DFT results

Task: estimate the RPBE result for Cd1 Fe1 O2 (No. 123).
Answer: atomic volume 12.5 Å³/atom

Q: What does CHGNet 0.3.0 (machine-learned potential) give for Co1 La2 Ni1 (No. 160) (at 6 GPa) (remark: doubtful: it relaxed to a cell whose proportions differ from the given one's by over 8%)?
A: The atomic volume is 21.6 Å³/atom.

Q: What does PET-OMAD-S+D3(BJ) (machine-learned potential) give for As3 In5 Sb2 (No. 5)?
A: The atomic volume is 29.6 Å³/atom.

Q: What does DFT (PBE) give for Be1 Cd2 Hg1 Te4 (No. 6)?
A: The atomic volume is 32.5 Å³/atom.

Task: estimate the r2SCAN meta-GGA result for Ag1 As2 Sn2 (No. 166).
Answer: atomic volume 23.7 Å³/atom

Q: What does PET-OMat-S (machine-learned potential) give for Au5Bi (R32)?
A: The atomic volume is 19.9 Å³/atom.

Task: estimate the PBE+D3(BJ) result for cadmium iodide (CdI2) (No. 166).
Answer: atomic volume 35.6 Å³/atom
In the lab, CdI2 (P3m1) shows a volume of 35.45 Å³/atom (diffraction).

Q: What does vdW-DF-cx give for inverse perovskite Ba3PbO?
A: The atomic volume is 32.2 Å³/atom.
In the lab, it shows a volume of 32.54 Å³/atom (diffraction).